At the optB88-vdW level, delta-H2Ti(111) surface (23.0 Å thick) shows a density of states within about 0.2 eV of the Fermi level of 0.665 states/eV per atom.
At the PBEsol level, beta-AgI in No. 186 shows a lattice constant a of 4.558 Å and a lattice constant c of 7.451 Å. In experiments on it, a = 4.596, c = 7.5 Å (iodargyrite, zincite type, 298 K, X-ray diffraction).
According to r²SCAN, grattarolaite (Fe3O7P) in No. 160 (remark: not the ground state) has a largest spin moment on one atom of 4.165 μB. Measurements on Fe3O7P (R3m) find an ordered moment of 4.14 μB (rhombohedral, for Fe, neutron powder diffraction).
At the LDA level, Br2Cl4LiNa5 in No. 5 shows a formation energy of -2.0 eV per atom.
At the r2SCAN+D4 level, CuPt-ordered As2GaIn(11-20) surface (8.3 Å thick) shows an electron affinity of 3.8 eV.
At the PBE level, 1H-AlCaSi(11-20) surface (10.5 Å thick) shows a density of states within about 0.2 eV of the Fermi level of 0.458 states/eV per atom.
According to PBEsol, Cu2NiPt in No. 25 has a density of states within about 0.2 eV of the Fermi level of 0.987 states/eV per atom, a mean Fermi velocity of 2.759 10⁵ m/s, a shear modulus (Hill average) of 73.01 GPa, a Young's modulus (Hill average) of 196.1 GPa, a Poisson's ratio (Hill average) of 0.343 and a longitudinal speed of sound in a polycrystal of 4.843 km/s.
According to rev-vdW-DF2, S5Se3Sn8 in No. 8 has a mean electron effective mass of 0.22 electron masses.
According to SevenNet-l3i5 (machine-learned potential), CdInGaSe4 in I-4 has an elastic Debye temperature of 189.4 K.
According to SevenNet-0 (machine-learned potential), the (100) surface of MnFe6 in C2/m (4.4 Å film) has a surface energy of 1.9 J/m².
At the EAM (force field) level, Ag2AlCu2 in No. 160 (remark: without LO-TO splitting) shows a highest zone-center phonon frequency of 263 cm⁻¹.
At the r2SCAN+D3(BJ) level, PbSiO4 in Pmn21 shows a computed band gap of 0.9 eV.